DFT results

crystal; symmetry; case; method; remark; result; experiment
ordered GeSe0.75Te0.25; #6; +1.6% uniaxial strain along [010]; DD-r2SCANH; -; calculated smallest direct gap 1.107 eV; -
La4FeCuCo2Ge8; Cm; at 5 GPa; PBEsol; -; calculated band gap 0.0 eV; -
ordered MnTe0.375Se0.625; #8; -; rVV10; not the ground state; mean distance from the Mn site to its first shell of neighbours 2.555 Å; -
Ag2AlBSe4; #82; -; r2SCAN; -; mean electron effective mass 0.16 electron masses; -
CoNiMn2; #187; on the lattice of CoNiPt2; PBEsol; doubtful: two programs disagree under PBEsol; "density of states within about 0.2 eV of the Fermi level 1.290 states/eV per atom; spin polarisation near the Fermi level -50.22 %; largest spin moment on one atom 3.420 μB"; -
MgAlInS2Te2; C2; on the lattice of CdAlInS2Te2; PBEsol+D3(BJ); -; mean electron effective mass 0.25 electron masses; -
V2GaGe; #194; -; PBEsol; -; volume 15 Å³ per atom; -
C26H26Cl2N2S3; #2; -; rVV10; -; volume 10 Å³ per atom; -
CdSn3Se4; R-3m; -; HSE06; -; calculated band gap 0.1 eV; -
ZrNb3Mo3Al; #146; -; MACE-MPA-0 (machine-learned potential); -; formation energy 0.0 eV per atom; -
CdMnTe2; #8; +1% biaxial strain in the (001) plane; r2SCAN; -; volume 34 Å³ per atom; -
La5Pb2O12; #12; -; BLYP; doubtful: it includes the strain energy of another functional's geometry; formation energy -2.7 eV per atom; -
ordered FeS0.5Te0.125Se0.375; #107; -; rev-vdW-DF2; -; volume 17 Å³ per atom; -
KTmS2; #166; -; HSE06; -; largest spin moment on one atom 1.989 μB; -
Y2ZnSi; #123; -; PBEsol+SOC; doubtful; density of states within about 0.2 eV of the Fermi level 0.468 states/eV per atom; -
ordered Sr0.5Ca0.5PdO3; #38; -2.4% uniaxial strain along [010]; LDA; -; hole mass (harmonic mean over directions) 2.032 m_e; -
Y4AlSb5; I4/m; -; r2SCAN; -; "lattice constant a 9.693 Å; lattice constant c 6.172 Å; density 5.679 g/cm³; mean distance to the nearest neighbour 2.985 Å"; -
Hg3PbTe4; #221; -; MACE-MPA-0 (machine-learned potential); -; formation energy -0.1 eV per atom; -
alpha-quartz SiO2; P3221; -; LDA; -; energy relative to the P41212 structure -11.75 meV/atom; -
Ca3In2O6; #139; at 3 GPa; LDA; -; volume 14 Å³ per atom; -
ordered Mg0.5Zn0.5S0.5Se0.5; #6; +1.6% biaxial strain in the (001) plane, other dimensions held; N12; -; "mean electronic relative permittivity 5.147; long-wavelength refractive index (mean over directions) 2.269"; -
YGaSnSi; P4/mmm; +2% biaxial strain in the (110) plane; SG4; -; calculated band gap 0.0 eV; -
LiH3NCl; #4; -; MACE-MPA-0+D3(BJ) (machine-learned potential); -; "shear modulus (Hill average) 7.03 GPa; Young's modulus (Hill average) 18.87 GPa; Poisson's ratio (Hill average) 0.342; longitudinal speed of sound in a polycrystal 4.578 km/s; transverse speed of sound in a polycrystal 2.245 km/s; elastic Debye temperature 329.8 K"; -
D0a NbPt3; -; -1% biaxial strain in the (001) plane; r2SCAN; -; "lattice constant a 4.544 Å; lattice constant b 5.516 Å; lattice constant c 4.944 Å; density 18.17 g/cm³; mean distance to the nearest neighbour 2.756 Å; shortest distance from Pt to its first shell of neighbours 2.755 Å"; NbPt3 (Pmmn): a = 4.564, b = 5.534 Å (cell quoted from ICSD 645212, on the paper's own axes)